DFT results

Q: What does HSE06 give for In2Sb7 (space group P-31m) (remark: doubtful: it includes the strain energy of another functional's geometry)?
A: The formation energy per atom is 0.2 eV atom⁻¹.

Task: estimate the r2SCAN+rVV10 result for Ca2RuIrO6 (space group C2/m) (remark: doubtful: it includes the strain energy of another functional's geometry).
Answer: formation energy per atom -2.0 eV atom⁻¹

Q: What does PET-MAD-S 1.6 (machine-learned potential) give for Pb3Sn3S4Se2 (space group C2/m)?
A: The formation energy per atom is -0.6 eV atom⁻¹.

Q: What does PET-OMAD-S (machine-learned potential) give for Ga8N3Sb5 (space group P3m1)?
A: The formation energy per atom is 0.2 eV atom⁻¹.

Q: What does RPA@PBEsol give for FeAu (space group P4/mmm) (remark: doubtful: it includes the strain energy of another functional's geometry)?
A: The formation energy per atom is 0.0 eV atom⁻¹.

Task: estimate the r2SCAN+SOC result for CaTaN2 (space group I41/amd) (remark: doubtful: it includes the strain energy of another functional's geometry).
Answer: formation energy per atom -1.2 eV atom⁻¹
Experimentally, CaTaN2 (R-3m) has a formation enthalpy of -643.7 kJ/mol, or -1.668 eV/atom (powder, high-temperature oxide melt drop solution calorimetry).

Q: What does HSE06 give for Cu2LaYS4 (space group I-4m2)?
A: The formation energy per atom is -1.4 eV atom⁻¹.

Q: What does MACE-MPA-0 (machine-learned potential) give for MnMoPtNi (space group Pmmm)?
A: The formation energy per atom is -0.2 eV atom⁻¹.

Task: estimate the GGA-PBEsol result for TiRuRhB (space group F-43m).
Answer: formation energy per atom -0.4 eV atom⁻¹

Task: estimate the GGA-PBEsol result for Ba2IrO6 (space group Fm-3m).
Answer: formation energy per atom -1.7 eV atom⁻¹

Task: estimate the r2SCAN+rVV10 result for silicon ditelluride (space group Pa-3).
Answer: formation energy per atom 0.2 eV atom⁻¹

Task: estimate the GAM result for BaSrSnO4 (space group Cmc21).
Answer: formation energy per atom -2.1 eV atom⁻¹

Task: estimate the r²SCAN result for Al2SSe2 (space group I41md).
Answer: formation energy per atom -1.1 eV atom⁻¹

Task: estimate the PBE+U result for Sr3Fe2Ge4O14 (space group C2).
Answer: formation energy per atom -2.4 eV atom⁻¹

Task: estimate the r²SCAN result for Ni3Cu (space group Pmmn) (remark: doubtful: it includes the strain energy of another functional's geometry).
Answer: formation energy per atom 0.1 eV atom⁻¹

Q: What does PET-OMat-S (machine-learned potential) give for LuPdSn2 (space group P4/nmm)?
A: The formation energy per atom is -0.6 eV atom⁻¹.

Q: What does TM give for C12H16CdN2Te8 (space group C2/m) (remark: doubtful: it includes the strain energy of another functional's geometry)?
A: The formation energy per atom is 0.2 eV atom⁻¹.

Task: estimate the GGA-PBEsol result for MgPbSn2Te4 (space group Imma) (Imma order with 62% unlike pairs).
Answer: formation energy per atom -0.4 eV atom⁻¹

Task: estimate the OFR2 result for delta-U2Ti.
Answer: formation energy per atom -0.1 eV atom⁻¹

Q: What does GGA-PBEsol give for TiMoSi2C4 (space group P3m1)?
A: The formation energy per atom is 0.1 eV atom⁻¹.

Q: What does BLYP give for MgCd3Se3Te (space group Amm2)?
A: The formation energy per atom is -0.8 eV atom⁻¹.

Task: estimate the LDA result for Rb2TaBr6 (space group Fm-3m) (remark: doubtful: it includes the strain energy of another functional's geometry).
Answer: formation energy per atom -1.6 eV atom⁻¹

Q: What does vdW-DF-C09 give for Pb7Se3Te4 (space group R3m) (remark: doubtful: it includes the strain energy of another functional's geometry)?
A: The formation energy per atom is -0.5 eV atom⁻¹.

Task: estimate the GGA-PBEsol result for Sr4PBiS (space group I4mm).
Answer: formation energy per atom -1.1 eV atom⁻¹